tetragonal AuBiOSe (space group P4/nmm, tetragonal) (using the AgBiOSe cell parameters) was studied in MACE-MPA-0+D3(BJ) (machine-learned potential) (remark: without LO-TO splitting), where its highest zone-center phonon equals 393 cm⁻¹. InGa2Zn (space group Pmmm) was studied in GGA-PBEsol (remark: without LO-TO splitting), where its highest zone-center phonon equals 167 cm⁻¹. Within r²SCAN, orthorhombic B3PAsSb (space group Imm2, orthorhombic) (at p = 3 GPa) (remark: without LO-TO splitting) is found to have a highest zone-center phonon of 747 cm⁻¹. HfSSe (space group P3m1) (+2% biaxial strain in the (0001) plane) was studied in r2SCAN+D3(BJ) (remark: without LO-TO splitting), where its highest zone-center phonon equals 310 cm⁻¹. orthorhombic TaSi (space group Pnma, orthorhombic) was studied in r²SCAN (remark: without LO-TO splitting), where its highest zone-center phonon equals 449 cm⁻¹. Within r²SCAN, cubic Tl2CdZnF6 (space group Fm-3m, cubic) (using the Cs2CdZnF6 cell parameters) (remark: without LO-TO splitting) is found to have a highest zone-center phonon of 452 cm⁻¹. Within r²SCAN, monoclinic Au3Ag2 (space group C2/m, monoclinic) (remark: without LO-TO splitting) is found to have a highest zone-center phonon of 148 cm⁻¹. tetragonal BaMgNF (space group P4/nmm, tetragonal) was studied in GGA-PBEsol (remark: without LO-TO splitting), where its highest zone-center phonon equals 479 cm⁻¹. Within PET-OMat-S (machine-learned potential), monoclinic Li2HfBr2I4 (space group C2/m, monoclinic) (remark: without LO-TO splitting) is found to have a highest zone-center phonon of 285 cm⁻¹. trigonal La2Au (space group P-3m1, trigonal) (using the La2Ir cell parameters) was studied in PET-OMat-S (machine-learned potential) (remark: without LO-TO splitting), where its highest zone-center phonon equals 120 cm⁻¹. rhombohedral ordered Sn0.25Si0.75 (space group R-3m, rhombohedral) (+3% (0001) biaxial strain, out-of-plane dimension fixed) was studied in r²SCAN (remark: without LO-TO splitting), where its highest zone-center phonon equals 473 cm⁻¹. rhombohedral CuAlSn2O6 (space group R3, rhombohedral) (at p = 8 GPa) was studied in SevenNet-0 (machine-learned potential) (remark: without LO-TO splitting), where its highest zone-center phonon equals 684 cm⁻¹. orthorhombic ordered Sn0.1Ge0.3Si0.6 (space group Imm2, orthorhombic) was studied in GGA-PBEsol (remark: without LO-TO splitting), where its highest zone-center phonon equals 471 cm⁻¹. PtSeO4 (space group I-4) was studied in GGA-PBEsol (remark: without LO-TO splitting), where its highest zone-center phonon equals 672 cm⁻¹. Within GGA-PBEsol, monoclinic Mg2Cd2Hg2TeS5 (space group C2, monoclinic) (-1.5% axial strain in the [010] direction) (remark: without LO-TO splitting) is found to have a highest zone-center phonon of 334 cm⁻¹. Within AM05, tetragonal NiAu2 (space group I4/mmm, tetragonal) (remark: without LO-TO splitting) is found to have a highest zone-center phonon of 220 cm⁻¹. TaWNbRu (space group F-43m) was studied in GGA-PBEsol (remark: without LO-TO splitting), where its highest zone-center phonon equals 247 cm⁻¹. tetragonal silver lanthanum double molybdate (space group I-4, tetragonal) (at p = 20 GPa) was studied in GGA-PBEsol (remark: without LO-TO splitting), where its highest zone-center phonon equals 885 cm⁻¹. Within GGA-PBEsol, tetragonal LaSc2Ga2 (space group I4/mmm, tetragonal) (remark: without LO-TO splitting) is found to have a highest zone-center phonon of 235 cm⁻¹. W8NbMo (space group P-1) (-1.5% biaxial strain in the (001) plane) was studied in GGA-PBEsol (remark: without LO-TO splitting), where its highest zone-center phonon equals 275 cm⁻¹. tetragonal Sr2BaAl (space group P4mm, tetragonal) was studied in vdW-DF (remark: without LO-TO splitting), where its highest zone-center phonon equals 165 cm⁻¹. Within SevenNet-0 (machine-learned potential), orthorhombic ZrMo3CN (space group Imm2, orthorhombic) (remark: without LO-TO splitting) is found to have a highest zone-center phonon of 602 cm⁻¹. Experimentally, MoSi2 (I4/mmm) has a highest zone-centre phonon of 440 cm⁻¹ (Raman scattering). Within LDA, β-moly disilicide (remark: without LO-TO splitting) is found to have a highest zone-center phonon of 423 cm⁻¹. Within rVV10, trigonal Ti2SnS5Se (space group P3m1, trigonal) (remark: without LO-TO splitting) is found to have a highest zone-center phonon of 356 cm⁻¹.